DFT results

MnGa2O4 (Imma)
functional: r²SCAN+U
bulk modulus B$_{0}$: 192 GPa

AgAlTe$_{2}$ (#115)
functional: DFT-r2SCAN
bulk modulus B$_{0}$: 48 GPa

Ca$_{2}$Mg$_{2}$As$_{2}$O (#139)
functional: DFT-r2SCAN
bulk modulus B$_{0}$: 71 GPa

BaMn2Bi2 (P-3m1)
functional: DFT-r2SCAN
bulk modulus B$_{0}$: 38 GPa

InCr(BO$_{3}$)$_{2}$ (#148)
functional: DFT-r2SCAN
bulk modulus B$_{0}$: 193 GPa

V$_{2}$WCr (#71)
functional: DFT-r2SCAN
bulk modulus B$_{0}$: 245 GPa

Ca2PbSiN4 (I-42m)
functional: DFT-r2SCAN
bulk modulus B$_{0}$: 114 GPa

TbScGe (#139)
functional: DFT-r2SCAN
bulk modulus B$_{0}$: 76 GPa

Ca3SnTe4 (P4/mmm)
functional: DFT-r2SCAN
bulk modulus B$_{0}$: 41 GPa

NiNb$_{2}$O$_{6}$ (#15)
functional: r²SCAN+U
bulk modulus B$_{0}$: 44 GPa

Zr$_{3}$NbO (#221)
functional: DFT-r2SCAN
bulk modulus B$_{0}$: 150 GPa

RuIr$_{3}$O$_{8}$ (#71)
functional: DFT-r2SCAN
bulk modulus B$_{0}$: 289 GPa

YCuIn2 (I4/mmm)
functional: DFT-PBEsol
bulk modulus B$_{0}$: 75 GPa

Zr2CAs (P63/mmc)
functional: r²SCAN+rVV10
bulk modulus B$_{0}$: 173 GPa

Tl$_{2}$TcCl$_{6}$ (#225)
functional: DFT-r2SCAN
bulk modulus B$_{0}$: 19 GPa

Sr3CoIrO6 (R-3c)
functional: DFT-r2SCAN
bulk modulus B$_{0}$: 122 GPa

La$_{5}$CoIn$_{2}$ (#55)
functional: DFT-r2SCAN
bulk modulus B$_{0}$: 40 GPa

ZnSnBi$_{2}$ (#122)
functional: r²SCAN+rVV10
bulk modulus B$_{0}$: 42 GPa

K$_{5}$Na$_{3}$Ta$_{5}$Nb$_{3}$O$_{24}$ (#1)
functional: DFT-r2SCAN
bulk modulus B$_{0}$: 165 GPa

Sc2PdAl (Fm-3m)
functional: DFT-r2SCAN
bulk modulus B$_{0}$: 99 GPa

pyrite-type SnO2 (Pa-3)
functional: DFT-r2SCAN
bulk modulus B$_{0}$: 230 GPa
experiment: bulk modulus = 307 GPa (powder, diamond-anvil X-ray diffraction)

Li$_{2}$NiGa (#216)
functional: DFT-r2SCAN
bulk modulus B$_{0}$: 73 GPa

Al$_{2}$CS (#164)
functional: DFT-r2SCAN
bulk modulus B$_{0}$: 44 GPa

Ni$_{4}$Al$_{3}$Ge (#146)
functional: DFT-r2SCAN
bulk modulus B$_{0}$: 171 GPa

V$_{2}$Si (#62)
functional: DFT-r2SCAN
bulk modulus B$_{0}$: 142 GPa

Li5YS4 (Immm)
functional: r²SCAN+rVV10
bulk modulus B$_{0}$: 44 GPa

SrAl2S4 (R-3m)
functional: r²SCAN+rVV10
bulk modulus B$_{0}$: 40 GPa

Mg30CdCoO32 (P4/mmm)
functional: r²SCAN+U
bulk modulus B$_{0}$: 167 GPa

Ag$_{2}$In$_{2}$TeS$_{3}$ (#5)
functional: DFT-r2SCAN
bulk modulus B$_{0}$: 52 GPa

CuZnW2O8 (P1)
functional: DFT-r2SCAN
bulk modulus B$_{0}$: 124 GPa

Rh$_{2}$Cu$_{3}$ (#166)
functional: r²SCAN+rVV10
bulk modulus B$_{0}$: 211 GPa

CaY$_{3}$Se$_{4}$ (#65)
functional: r²SCAN+rVV10
bulk modulus B$_{0}$: 78 GPa